Calculations on orthorhombic Sr₄AlRuO₈ in Cmmm with hybrid DFT (HSE06) yield a computed smallest valence-to-conduction band separation at the same k-point of 2.64 eV. With GW (G0W0 from r2SCAN), we obtain for rhombohedral Tl₂BaMo₂O₈ in R3̄m a computed smallest valence-to-conduction band separation at the same k-point of 5.87 eV, a spectral weight of the quasiparticle peak at the VBM of 0.79, a quasiparticle weight at the conduction band minimum of 0.79, a computed fundamental gap including spin–orbit effects of 5.75 eV and a computed minimum direct band gap with spin-orbit coupling of 5.75 eV. Calculations on cubic AcCrO₃ in Pm3̄m with hybrid DFT (HSE06) yield a computed smallest valence-to-conduction band separation at the same k-point of 4.50 eV and a computed fundamental gap including spin–orbit effects of 4.34 eV. Calculations on C5H6ClN3O2 in P-1 with r2SCAN+rVV10 yield a computed smallest valence-to-conduction band separation at the same k-point of 2.39 eV. Calculations on NaSn2Cl5 in Pnnm with hybrid DFT (HSE06) yield a computed smallest valence-to-conduction band separation at the same k-point of 3.74 eV, a computed fundamental gap including spin–orbit effects of 3.70 eV and a computed minimum direct band gap with spin-orbit coupling of 3.70 eV. With hybrid DFT (HSE06), we obtain for monoclinic TbCl₂F in C2/c (remark: 4f levels left out) a computed smallest valence-to-conduction band separation at the same k-point of 6.30 eV. With hybrid DFT (HSE06), we obtain for trigonal KTlTcCl₆ in P3̄1c a computed smallest valence-to-conduction band separation at the same k-point of 2.84 eV. Calculations on monoclinic Na₂Ag₂NpS₄ in C2/m with hybrid DFT (HSE06) yield a computed smallest valence-to-conduction band separation at the same k-point of 2.16 eV. With DFT (r2SCAN), we obtain for rhombohedral Ba₂CaWO₆ in R3̄ a computed smallest valence-to-conduction band separation at the same k-point of 3.36 eV and a computed fundamental gap including spin–orbit effects of 3.34 eV. In experiments on Ba2CaWO6 (I4/m), the band gap is 3.6 eV (powder, diffuse reflectance) and the optical gap is 3.6 eV (at room temperature, from the onset of optical absorption). Calculations on Sr3CuIrO6 in C2/c with hybrid DFT (HSE06) yield a computed smallest valence-to-conduction band separation at the same k-point of 1.62 eV. Calculations on monoclinic AgZn₂GaSe₄ in Pm with hybrid DFT (HSE06) yield a computed smallest valence-to-conduction band separation at the same k-point of 0.56 eV, a computed fundamental gap including spin–orbit effects of 0.53 eV and a computed minimum direct band gap with spin-orbit coupling of 0.53 eV. Calculations on tetragonal Ag₂ZrF₆ in P4₂/mnm with hybrid DFT (HSE06) yield a computed smallest valence-to-conduction band separation at the same k-point of 4.39 eV and a computed fundamental gap including spin–orbit effects of 4.32 eV.